Within PBEsol, IrPtNiAl3 [P4mm] is found to have a cell length a of 2.935 angstrom, a cell length c of 9.196 angstrom, a calculated density of 11.04 g/cm^3 and an average nearest-neighbor distance of 2.552 angstrom.
Within PBEsol, Ge5Si2C [P3m1] is found to have an electronic density of states near the Fermi level (within about 0.2 eV) of 0.087 states/eV per atom.
Within HSE06@PBE, ZrPtS4 [P2/m] (-0.75% biaxial strain in the (100) plane) is found to have a computed lowest direct bandgap of 1.730 eV.
ordered SnS$_{1.75}$Se$_{0.25}$ [Cm] (+1% uniaxial strain along [001]) was studied in PBE+D3(BJ), where its maximum first-shell bond length around selenium equals 2.710 angstrom and its ⟨ε$_⊥$⟩ equals -0.284 %.
When BaTiO3 (Pm-3m) is measured, a = 4.035 Å (298 K, diffraction) and the density is 6.017 g/cm³ (cubic, above 393 K). cubic BaTiO3 [Pm-3m] was studied in r²SCAN, where its cell length a equals 3.998 angstrom, its calculated density equals 6.061 g/cm^3, its average nearest-neighbor distance equals 2.164 angstrom and its smallest separation between any titanium atom and another atom equals 1.999 angstrom.
Within r²SCAN, RbMnAs$_3$O$_9$ [P-6c2] is found to have a maximum spin magnetic moment on a single atom of 4.530 Bohr magnetons.
Within EAM (force field), WNi$_2$Al [Fm-3m] (at 8 GPa) is found to have a lowest q = 0 optical phonon frequency ν$_{opt}$ (minus sign if imaginary) of 203.4 cm-1.
Al$_3$P$_2$As [P3m1] (-0.75% uniaxial strain along [0001]) was studied in PBE0, where its computed lowest direct bandgap equals 3.923 eV.
Within PBE, La$_2$FeTiS$_6$ [Fm-3m] (remark: doubtful) is found to have an electronic density of states near the Fermi level (within about 0.2 eV) of 0.224 states/eV per atom.
Within PBEsol, ZrSi$_3$O$_8$ [Fmm2] (+1.5% biaxial strain in the (100) plane) is found to have an average electron effective mass of 0.81 m₀.
Within HSE06, an atomically thin sheet of BaSiCS (on the lattice of PbSiCS) (remark: doubtful) is found to have an IP of 5.16 eV.
HfCo$_2$ [Fd-3m] was studied in PBE, where its lowest q = 0 optical phonon frequency ν$_{opt}$ (minus sign if imaginary) equals 102.2 cm-1.
HfPbGeSiO$_8$ [P-1] was studied in HSE06@PBE, where its computed band gap equals 2.86 eV.
When unstrained LaBO3 (P21/m) is measured, the volume is 12.86 Å³/atom (diffraction). Within PBE, monoclinic LaBO$_3$ (+2% uniaxial strain along [001]) is found to have a V/N of 13.2 Å^3/atom.
Experiment gives Fe (α, Im-3m) a bulk modulus of 172 GPa (293 K). Fe [Fm-3m] was studied in PBEsol (remark: doubtful), where its bulk modulus K equals 323 GPa.
Pb4SSeTe2 [No. 25] ((001)-plane biaxial strain: -1.6%) was studied in PET-MAD-S 1.6 (machine-learned potential), where its V/N equals 31.1 Å^3/atom.
Within PBE, Li$_3$Ag [Fm-3m] is found to have a bulk modulus K of 26 GPa.
Within MACE-MPA-0 (machine-learned potential), PtCu$_3$As$_2$ [P-4m2] is found to have a bulk modulus K of 112 GPa.
CrPdOSe [Pm] (-0.8% uniaxial strain along [001]) was studied in SevenNet-0 (machine-learned potential) (remark: doubtful: it relaxed to a cell whose proportions differ from the given one's by over 8%), where its V/N equals 15.6 Å^3/atom.
Experimentally, InN (P63mc) has a C12 of 104 GPa (298 K). Experimentally, InN (P63mc) has a C11 of 225 GPa (film, grazing-incidence inelastic x-ray scattering), a C13 of 108 GPa (film, grazing-incidence inelastic x-ray scattering) and a C33 of 265 GPa (film, grazing-incidence inelastic x-ray scattering). Within GFN1-xTB (tight binding), wurtzite InN [P63mc] is found to have a Hill-averaged shear modulus G$_H$ of 28.54 GPa, a polycrystalline Young's modulus (Hill) of 76.19 GPa, a stiffness matrix element C11 of 118.6 GPa, a stiffness matrix element C12 of 56.93 GPa, a stiffness matrix element C13 of 52.32 GPa and a stiffness matrix element C33 of 130.7 GPa.
ordered Sn$_{0.2}$Si$_{0.8}$C [I-4] was studied in PBEsol, where its V/N equals 11.3 Å^3/atom.
Ba$_6$GaN$_5$ [P6$_3$/mcm] was studied in PBE (remark: without LO-TO splitting), where its maximum zone-center phonon frequency (no LO-TO splitting) equals 559 cm-1.
When ZnSe (cubic, F-43m) is measured, the band gap is 2.67 eV (300 K). Within r²SCAN+D3(BJ), rock-salt ZnSe is found to have a computed band gap of 0.00 eV.
Within r²SCAN+rVV10, GeBi2Sb2I2 [R-3m] is found to have a V/N of 33.3 Å^3/atom.
Within PBEsol, CuAu-I ordered GaInAs2 [P-4m2] is found to have a V/N of 25.4 Å^3/atom.
CsRbPtCl$_6$ [F-43m] (at 6 GPa) was studied in HSE06@PBE, where its computed band gap equals 2.84 eV.
ordered Sn$_{0.5}$Si$_{0.5}$O$_2$ [P-3m1] was studied in rigid-ion Morse (force field) (remark: without LO-TO splitting), where its maximum zone-center phonon frequency (no LO-TO splitting) equals 1100 cm-1.
CdIn$_2$HfO$_6$ [P-6m2] was studied in vdW-DF2 (remark: doubtful: it includes the strain energy of another functional's geometry), where its E$_{form}$ equals -2.00 eV per atom.
IrRh2Al3 [C2/m] (-3.6% biaxial strain in the (001) plane) was studied in PBEsol, where its V/N equals 12.6 Å^3/atom.
Within PBEsol, MgCdZn$_2$Se$_4$ [Cm] is found to have an average electron effective mass of 0.11 m₀.
CdZn2S2Te [P3m1] (+1% biaxial strain in the (11-20) plane, other dimensions held) was studied in PBEsol, where its energy difference ΔE with respect to the unstrained lattice equals 1.603 meV atom⁻¹ and its mean biaxial stress (tension positive) equals 1.311 GPa.
Experimentally, ZnS (phase not stated) has a hole mass of 0.59 m_e. 10H-ZnS [P6$_3$mc] was studied in PBE, where its hole conductivity effective mass (directional harmonic mean) equals 0.397 m₀.